First-principles data

formula; symmetry; system; functional; volume [Å³/atom]; lab value
KLaRu2O6; I-42m, tetragonal; ε_biax = +1.5% in the (001) plane; MACE-MPA-0 (machine-learned potential); 12.7; -
ε-TiH2; I4/mmm; -; vdW-DF2; 7.6; volume 7.25 Å³/atom (diffraction)
GaBN2; P-6m2, hexagonal; -; rev-vdW-DF2; 12.7; -
Ba4Nb2O9; P63/m; +0.8% biaxial strain in the (0001) plane; PBEsol; 17.6; -
Sr2CP2Cl2; C2/m, monoclinic; ε_biax = -3% in the (001) plane; PW91; 26.8; -
Mg2Cu3Zn; R-3m, rhombohedral; -; PBE; 14.8; -
Ge2SbGaTe5; P3m1; -0.75% biaxial strain in the (0001) plane; rev-vdW-DF2; 28.2; -
lead metastannate (PbSnO3); Amm2, orthorhombic; -; PBEsol; 13.8; PbSnO3 (Fd-3m): volume 15.39 Å³/atom (diffraction)
BaPbZr2O6; I4mm, tetragonal; ε_biax = -1.6% in the (001) plane; PBEsol; 14.3; -
1T-hafnium disulfide; -; -1% [1-100] uniaxial strain; r²SCAN+D3(BJ)-ATM; 22.4; -
ZrRuSiN; R3m, rhombohedral; -; WC; 14.1; -
Sn4S5Se2Te; Cm, monoclinic; ε_biax = +2.25% in the (001) plane; r2SCAN; 26.9; -